compound & space group & method & average volume per atom [Å3/atom] & expt. \\
\hline
wurtzite CdS & P63mc & optB88-vdW & 26 & volume = 25.12 Å³/atom (diffraction) \\
C15 TiCr$_{2}$ & - & HSE06 & 13 & TiCr2 (P63/mmc): volume = 14.05 Å³/atom (diffraction) \\